When Ni3In2Ge (space group P6/mmm) (-2.4% biaxial strain in the (11-20) plane, other dimensions held) is calculated with DFT-PBEsol, the lowest zone-centre optic mode frequency (negative when imaginary) is 19.30 cm-1.
When InBNP (space group No. 160) is calculated with DFT-r2SCAN, the lowest zone-centre optic mode frequency (negative when imaginary) is 146.9 cm-1.
We ran MACE-MPA-0 (machine-learned potential) on In3AlNAs3 (space group Cm) and found that its lowest zone-centre optic mode frequency (negative when imaginary) is 45.47 cm-1.
When ZnSe (space group P3m1) (+2% biaxial strain in the (0001) plane) is calculated with DFT-r2SCAN, the lowest zone-centre optic mode frequency (negative when imaginary) is 26.45 cm-1, the average high-frequency dielectric constant is 6.391 and the direction-averaged n(0) is 2.528. Experiment gives unstrained ZnSe (F-43m) an electronic permittivity of 5.9. Experiment gives unstrained ZnSe (phase not stated) a refractive index of 2.39 (single crystal, at 10600 nm, cubic).
We ran DFT-r2SCAN on Hf3Si2 (space group No. 127) (biaxial ε∥ = -2%, (110) plane) and found that its lowest zone-centre optic mode frequency (negative when imaginary) is 102.4 cm-1.
We ran DFT-HSE06 on MnFeNiGa (space group No. 216) (remark: doubtful: the run may have ended in a false, metastable or unconverged electronic or spin state) and found that its lowest zone-centre optic mode frequency (negative when imaginary) is -206.5 cm-1.
We ran PET-OMat-S (machine-learned potential) on ThNBr (space group No. 129) (biaxial ε∥ = -1%, (001) plane) (remark: doubtful: it relaxed to a cell whose proportions differ from the given one's by over 8%) and found that its lowest zone-centre optic mode frequency (negative when imaginary) is 63.22 cm-1.
When ZrTaNb2Ge2 (space group P4mm) is calculated with DFT-r2SCAN, the lowest zone-centre optic mode frequency (negative when imaginary) is 73.35 cm-1.
When Zr2Sn2PtS10 (space group No. 164) (P = 0.5 GPa) is calculated with PET-OMat-S+D3(BJ) (machine-learned potential), the lowest zone-centre optic mode frequency (negative when imaginary) is 18.63 cm-1.
When TiRh2Al3 (space group No. 123) is calculated with DFT-PBEsol, the lowest zone-centre optic mode frequency (negative when imaginary) is 116.5 cm-1.
When GaBrI2 (space group No. 2) (P = 2 GPa) is calculated with rVV10, the lowest zone-centre optic mode frequency (negative when imaginary) is 34.07 cm-1.
We ran PET-MAD-S 1.6 (machine-learned potential) on CaMgZn2Al (space group No. 119) and found that its lowest zone-centre optic mode frequency (negative when imaginary) is 109.4 cm-1.
When Ba2IrZnN (space group No. 123) is calculated with N12, the lowest zone-centre optic mode frequency (negative when imaginary) is -42.13 cm-1.
We ran DFT-r2SCAN on chalcopyrite CdSnAs2 (space group No. 122) (-1.5% (100) biaxial strain, out-of-plane dimension fixed) and found that its lowest zone-centre optic mode frequency (negative when imaginary) is 40.16 cm-1.
When Cd4SSe2Te (space group No. 115) (P = 4 GPa) is calculated with Stillinger-Weber (force field), the lowest zone-centre optic mode frequency (negative when imaginary) is 63.16 cm-1.
We ran optB88-vdW on antiperovskite Ca3SnO (+1.5% (111) biaxial strain, out-of-plane dimension fixed) and found that its lowest zone-centre optic mode frequency (negative when imaginary) is 102.5 cm-1.
We ran DFT-HSE06 on ZrPt2Zn (space group No. 123) and found that its lowest zone-centre optic mode frequency (negative when imaginary) is 68.25 cm-1.
We ran rVV10 on BiInSb2S6 (space group No. 160) and found that its lowest zone-centre optic mode frequency (negative when imaginary) is 20.33 cm-1.
When Rb2TiCl4Br2 (space group No. 87) (keeping the Rb2ZrCl4Br2 lattice) is calculated with DFT-r2SCAN, the lowest zone-centre optic mode frequency (negative when imaginary) is 24.62 cm-1.
We ran DFT-HSE06 on InB4N5 (space group No. 119) and found that its lowest zone-centre optic mode frequency (negative when imaginary) is 135.5 cm-1.
We ran MACE-MPA-0 (machine-learned potential) on AlB2-type ZrB2 (biaxial ε∥ = -1%, (10-10) plane) and found that its lowest zone-centre optic mode frequency (negative when imaginary) is 413.6 cm-1.
When CsNaMg2Sb2 (space group No. 164) (keeping the CsNaCd2Sb2 lattice) is calculated with DFT-r2SCAN, the lowest zone-centre optic mode frequency (negative when imaginary) is 42.76 cm-1.
When In2AlGaN3Sb (space group Cm) (on the lattice of In2AlGaN3As) is calculated with DFT-PBEsol, the lowest zone-centre optic mode frequency (negative when imaginary) is 29.58 cm-1.
When MgGa3O (space group No. 221) is calculated with MACE-MPA-0 (machine-learned potential), the lowest zone-centre optic mode frequency (negative when imaginary) is -46.97 cm-1.